Computed values

Task: estimate the MACE-MPA-0 (machine-learned potential) result for Ti3Co2In3 (#189).
Answer: volume 17 Å³/atom

Q: What does r²SCAN give for wurtz-stannite AgCd2GaSe4?
A: The volume is 27 Å³/atom.

Task: estimate the rVV10 result for ordered InTe0.25Se0.5S0.25 (#8).
Answer: volume 31 Å³/atom

Task: estimate the r2SCAN+SOC result for BaAu2Cu3 (#191).
Answer: volume 19 Å³/atom

Q: What does GGA-PBEsol give for Zn4PbGeO8 (#216)?
A: The volume is 11 Å³/atom.

When Ba2CaWO6 (I4/m) is measured, the volume is 14.76 Å³/atom (diffraction).
Task: estimate the PET-OMAD-S (machine-learned potential) result for Ba2CaWO6 (#87).
Answer: volume 15 Å³/atom

Task: estimate the GGA-PBEsol result for ordered Mg0.2Cd0.4Zn0.4O (#160) (biaxially strained by -2% in the (10-10) plane).
Answer: volume 13 Å³/atom

Q: What does SevenNet-0 (machine-learned potential) give for TaRhNi4 (F-43m)?
A: The volume is 12 Å³/atom.

In experiments on BiNbO4 (P-1), the volume is 13.55 Å³/atom (diffraction).
Q: What does GGA-PBEsol give for BiNbO4 (#88)?
A: The volume is 13 Å³/atom.

Task: estimate the HSE result for Mg2HgZnS4 (P3m1) (at 4 GPa).
Answer: volume 22 Å³/atom

In experiments on WO3 (P21/c) at ambient pressure, the volume is 13.24 Å³/atom (diffraction).
Q: What does r2SCAN+rVV10+SOC give for WO3 (#60) (at 12 GPa)?
A: The volume is 12 Å³/atom.

Q: What does mBEEF give for Ca2Rh (Fm-3m)?
A: The volume is 28 Å³/atom.

Task: estimate the HISS result for Ti6InSn (#187).
Answer: volume 18 Å³/atom

Task: estimate the BLYP result for RbCdSbBr3Cl3 (#1) (ε_[100] = +1.6%, uniaxial).
Answer: volume 40 Å³/atom

Q: What does HSE give for PbCdSn2Te2Se2 (Pmmm)?
A: The volume is 29 Å³/atom.

Q: What does MS-PBEl give for PdCuS2 (#53)?
A: The volume is 19 Å³/atom.

Task: estimate the rVV10 result for GeSb2S2Te2 (#160).
Answer: volume 28 Å³/atom

Task: estimate the PET-MAD-S 1.6 (machine-learned potential) result for ScAg2In4 (P4/mmm).
Answer: volume 22 Å³/atom

Task: estimate the GGA-PBEsol result for AgHg2I5 (#1).
Answer: volume 41 Å³/atom

Measurements on unstrained Ba2SnO4 (I4/mmm) find a volume of 16.17 Å³/atom (diffraction).
Q: What does GGA-PBEsol give for Ruddlesden-Popper Ba2SnO4 (#139) (ε_[100] = +3%, uniaxial)?
A: The volume is 16 Å³/atom.

Task: estimate the GGA-PBEsol result for HfTaNbMo3 (#35).
Answer: volume 17 Å³/atom

Q: What does GGA-PBEsol give for PtNi2 (#63)?
A: The volume is 12 Å³/atom.

Q: What does HSE12 give for Nb2GaP (R-3m)?
A: The volume is 17 Å³/atom.

Task: estimate the GGA-PBEsol result for ordered Ga0.5Al0.5N (#166) (ε_[11-20] = +1.6%, uniaxial).
Answer: volume 9 Å³/atom

Q: What does r2SCAN+D3(BJ) give for CsMgSbBr6 (#149) (at 3 GPa)?
A: The volume is 33 Å³/atom.

Q: What does HSE give for ordered BaZn0.75Hg0.25As (#1)?
A: The volume is 29 Å³/atom.

Task: estimate the r²SCAN result for ZrSiC2 (P63mc) (-1.5% biaxial strain in the (0001) plane).
Answer: volume 13 Å³/atom

Task: estimate the PET-OMat-S (machine-learned potential) result for AlB2N3 (#115) (at 1.5 GPa).
Answer: volume 7 Å³/atom

Q: What does r2SCAN+D3(BJ) give for AlTe (#166) (biaxially strained by -1.5% in the (0001) plane)?
A: The volume is 31 Å³/atom.

Task: estimate the r²SCAN result for NbAgCo4 (#216) (remark: doubtful).
Answer: volume 13 Å³/atom

Q: What does PET-MAD-S 1.6 (machine-learned potential) give for Tl4AgBr3I2 (#12)?
A: The volume is 37 Å³/atom.

Task: estimate the MACE-MPA-0 (machine-learned potential) result for ordered Sc0.4In0.4Ga0.2N (#166).
Answer: volume 12 Å³/atom